Computed values

crystal	space group	system	method	remark	result	measured
KSn2Br5 (potassium tin bromide)	#140	-	DFT-PBEsol	doubtful	electron effective mass 0.40 electron masses	-
Ga3AlN4	Pm	Pm order with 38% unlike pairs	DFT-PBEsol	-	volume 11.1 Å³ per atom	-
CoMnOS	#8	+2% axial strain in the [010] direction	HSEsol	-	largest spin moment on one atom 4.438 μB	-
EuGe2-type calcium disilicide	#164	-	MACE-MPA-0 (machine-learned potential)	-	formation energy -0.38 eV per atom	CaSi2 (6-layer polytype, R-3m): formation enthalpy -113.4 kJ/mol, or -0.3918 eV/atom (powder, 298 K, Knudsen effusion mass spectrometry and microbalance)